{"formula": "rutile SnO2", "sg": "No. 136", "case": "initial structure: Imma", "xc": "rigid-ion Morse (force field)", "volume [Å³/atom]": 12.0, "experiment": "volume = 11.91 Å³/atom (diffraction)"}
{"formula": "ordered SbTe0.5Se0.5", "sg": "No. 156", "xc": "rVV10", "lattice constant a [Å]": 4.292, "lattice constant c [Å]": 23.64, "density [g/cm³]": 5.946, "mean distance to the nearest neighbour [Å]": 3.003}
{"formula": "InSc5N6", "sg": "No. 164", "xc": "HSE06", "calculated band gap [eV]": 1.33}
{"formula": "MgPbSSe", "sg": "No. 160", "case": "4 GPa", "xc": "RPBE", "volume [Å³/atom]": 27.3}
{"formula": "Hf2Ge", "sg": "No. 140", "case": "-1.5% (100) biaxial strain", "xc": "r2SCAN", "density of states within about 0.2 eV of the Fermi level [states/eV per atom]": 0.304, "mean in-plane stress, positive in tension [GPa]": -4.884}
{"formula": "ReSnS2Se2", "sg": "No. 156", "case": "-1% (0001) biaxial strain", "xc": "r2SCAN+D3(BJ)", "lattice constant a [Å]": 3.454, "lattice constant c [Å]": 24.58, "density [g/cm³]": 6.891, "mean distance to the nearest neighbour [Å]": 2.540, "shortest distance from S to its first shell of neighbours [Å]": 2.416, "longest distance from S to its first shell of neighbours [Å]": 2.562}
{"formula": "NiPd2PtSi4", "sg": "No. 6", "case": "+1.5% (001) biaxial strain", "xc": "PBE", "density of states within about 0.2 eV of the Fermi level [states/eV per atom]": 0.282, "energy relative to the unstrained cell [meV/atom]": 4.147, "mean in-plane stress, positive in tension [GPa]": 3.112}
{"formula": "ScInCd2Al2O8", "sg": "Pm", "case": "at 6 GPa", "xc": "PBE", "longest distance from Al to its first shell of neighbours [Å]": 1.915, "change in volume [%]": -3.686}
{"formula": "GaInO3", "sg": "No. 146", "case": "88% unlike-species pairs, R3 ordering", "xc": "PBE", "energy of formation [eV/atom]": -1.65}
{"formula": "Cd2Ru2LaB", "sg": "No. 123", "case": "+3% (001) biaxial strain", "xc": "optB88-vdW", "density of states within about 0.2 eV of the Fermi level [states/eV per atom]": 0.621, "energy relative to the unstrained cell [meV/atom]": 21.10, "mean in-plane stress, positive in tension [GPa]": 5.857}
{"formula": "GaCu3Ni3Li", "sg": "No. 38", "case": "at the lattice parameters of LiNi3Cu3Sn", "xc": "r2SCAN", "mean distance to the nearest neighbour [Å]": 2.538, "mean distance from the Ga site to its 12 nearest neighbours [Å]": 2.598}
{"formula": "In5BN6", "sg": "No. 156", "xc": "SevenNet-0 (machine-learned potential)", "remark": "without LO-TO splitting", "top optical phonon [cm-1]": 1143}
{"formula": "ordered CdSe0.375Te0.625", "sg": "No. 6", "case": "uniaxial strain ε = -1.2% along [010]", "xc": "PBE", "energy relative to the unstrained cell [meV/atom]": 0.609, "uniaxial stress, positive in tension [GPa]": -0.489}
{"formula": "cubic BaZrO3", "sg": "Pm-3m", "xc": "PBEsol", "density [g/cm³]": 6.285, "mean distance to the nearest neighbour [Å]": 2.264, "lattice constant a [Å]": 4.181, "mean distance from the Zr site to its 6 nearest neighbours [Å]": 2.090, "experiment": "density = 6.26 g/cm³ (pycnometry), a = 4.19 Å"}
{"formula": "TiTaSi2", "sg": "No. 47", "case": "at the lattice parameters of ZrTiSi2", "xc": "PBEsol", "density of states within about 0.2 eV of the Fermi level [states/eV per atom]": 0.651, "mean Fermi velocity [10⁵ m/s]": 4.665}
{"formula": "Ga3PAs2", "sg": "No. 8", "case": "+2% strain along the [010] axis, no transverse cell relaxation", "xc": "PBE", "energy relative to the unstrained cell [meV/atom]": 3.583, "uniaxial stress, positive in tension [GPa]": 2.474}
{"formula": "GeSiCSn", "sg": "Pmm2", "xc": "PBE", "volume [Å³/atom]": 18.5}
{"formula": "layered LiCoO2", "sg": "R-3m", "xc": "WC", "calculated band gap [eV]": 0.96}
{"formula": "Li4GeSiTe6", "sg": "Cm", "xc": "PET-OMat-S (machine-learned potential)", "lowest optical phonon at the zone centre (negative if imaginary) [cm⁻¹]": 31.68}
{"formula": "BiSb3Se6", "case": "free-standing 2D crystal", "xc": "PBE", "ionization energy [eV]": 5.59}
{"formula": "BiSbSeTe2", "sg": "R3m", "xc": "PBEsol+D3(BJ)", "energy of formation [eV/atom]": -0.25}
{"formula": "Cu2AlGaO4", "sg": "Imm2", "case": "+1% biaxial strain in the (001) plane, other dimensions held", "xc": "PET-OMat-S (machine-learned potential)", "energy relative to the unstrained cell [meV/atom]": 3.033, "mean in-plane stress, positive in tension [GPa]": 4.321}
{"formula": "ZnCdEuP2", "sg": "No. 156", "xc": "LDA", "net moment [μB/atom]": 1.40}
{"formula": "SrSb2O6", "sg": "No. 162", "case": "at the lattice parameters of CaSb2O6", "xc": "PBEsol", "remark": "without LO-TO splitting", "top optical phonon [cm-1]": 691}
{"formula": "Ti2HfBa3O9", "sg": "No. 38", "xc": "PBE", "lattice constant a [Å]": 4.087, "lattice constant b [Å]": 17.35, "lattice constant c [Å]": 5.797, "density [g/cm³]": 6.708, "mean distance to the nearest neighbour [Å]": 2.140, "shortest distance from Hf to its first shell of neighbours [Å]": 2.047}
{"formula": "Fe2WMoO8", "sg": "P2", "case": "+1.6% biaxial strain in the (010) plane", "xc": "PET-OMat-S (machine-learned potential)", "energy relative to the unstrained cell [meV/atom]": 3.796, "mean in-plane stress, positive in tension [GPa]": 3.244}
{"formula": "Sn2CdSSe2", "sg": "No. 156", "xc": "vdW-DF-cx", "remark": "doubtful: the gap is so narrow that the bands may be crossed or inverted", "calculated smallest direct gap [eV]": 0.190}
{"formula": "ordered Zr0.75Ti0.25S1.25Se0.75", "sg": "No. 156", "xc": "rVV10", "energy of formation [eV/atom]": -1.48}
{"formula": "InBPSb", "sg": "No. 160", "case": "6 GPa", "xc": "HSE06@PBE", "calculated smallest direct gap [eV]": 1.540}
{"formula": "P", "sg": "Cmce", "case": "+0.5% biaxial strain in the (010) plane", "xc": "PBE+D3(BJ)", "lattice constant a [Å]": 3.344, "lattice constant b [Å]": 10.19, "lattice constant c [Å]": 4.180, "density [g/cm³]": 2.889, "mean distance to the nearest neighbour [Å]": 2.236, "shortest distance from P to its first shell of neighbours [Å]": 2.236, "experiment": "P (orthorhombic black phosphorus, Cmce): a = 3.313, b = 4.374, c = 10.47 Å (on the paper's own axes); unstrained P (orthorhombic black, Cmce): density = 2.69 g/cm³"}
{"formula": "NaCl-type LiI", "xc": "GLLB-SC", "calculated band gap [eV]": 7.05, "experiment": "band gap = 6.1 eV (NaCl structure)"}
{"formula": "Pt2Ni3Fe5", "sg": "No. 166", "xc": "EAM (force field)", "lowest optical phonon at the zone centre (negative if imaginary) [cm⁻¹]": 85.53}